First-principles data

orthorhombic perovskite CrLaO3
functional: r²SCAN+U
magnetization M: 0.00 μB/atom

cubic Laves phase Os2Np
functional: r2SCAN meta-GGA
magnetization M: 1.04 μB/atom
observed: saturation moment per atom 0.1467 μB (bulk magnetization)

Rh6NiCr3 (P21/m)
functional: r2SCAN meta-GGA
magnetization M: 0.00 μB/atom

CoFe3 (P4/nmm)
functional: r2SCAN meta-GGA
magnetization M: 2.48 μB/atom
observed: CoFe3 (phase not stated): saturation moment per atom 2.5 μB (approximate peak value of Fe-Co alloys near this composition)

CuPt4Co (P4/mmm)
functional: r2SCAN meta-GGA
magnetization M: 0.00 μB/atom

MgFeGa4O8 (Cm)
functional: r²SCAN+U
magnetization M: 0.00 μB/atom

GaAg2Ba6 (Fmmm)
functional: r²SCAN+rVV10
magnetization M: 0.00 μB/atom

SrCa3Ni (P-1)
functional: r²SCAN+rVV10
magnetization M: 0.04 μB/atom

AgCd3Cl8 (C2/m)
functional: r²SCAN+rVV10
magnetization M: 0.00 μB/atom

AmGa2Cl8 (P2/c)
functional: r²SCAN+rVV10
magnetization M: 0.64 μB/atom

InAu2PtBa8 (P2/m)
functional: r2SCAN meta-GGA
magnetization M: 0.04 μB/atom

TiZrCuS4 (Imma)
functional: r2SCAN meta-GGA
magnetization M: 0.10 μB/atom

ZrAgAu (P21/m)
functional: r2SCAN meta-GGA
magnetization M: 0.00 μB/atom

MnRb6P4 (P63mc)
functional: r²SCAN+rVV10
magnetization M: 0.09 μB/atom

NpBaO3 (Pnma)
functional: r²SCAN+U
magnetization M: 0.00 μB/atom

hexagonal perovskite CuCsCl3 (P6122)
functional: r²SCAN+U+rVV10
magnetization M: 0.00 μB/atom

UAg2Rb3Cl9 (C2/m)
functional: r²SCAN+U
magnetization M: 0.13 μB/atom

Eu4Ge3Si (Pmm2)
functional: r2SCAN meta-GGA
magnetization M: 3.58 μB/atom

TiMn3O8 (R-3m)
functional: r²SCAN+U+rVV10
magnetization M: 0.00 μB/atom

RuFeCa2B2 (P-4m2)
functional: r²SCAN+rVV10
magnetization M: 0.33 μB/atom

InY3S (Cmcm)
functional: r²SCAN+rVV10
magnetization M: 0.00 μB/atom

Ni12ZnSb3 (P4/mmm)
functional: r2SCAN meta-GGA
magnetization M: 0.06 μB/atom

Al5PtFe4 (P4/mmm)
functional: r2SCAN meta-GGA
magnetization M: 0.00 μB/atom

ULiRbCl5 (C2/c)
functional: r²SCAN+U
magnetization M: 0.38 μB/atom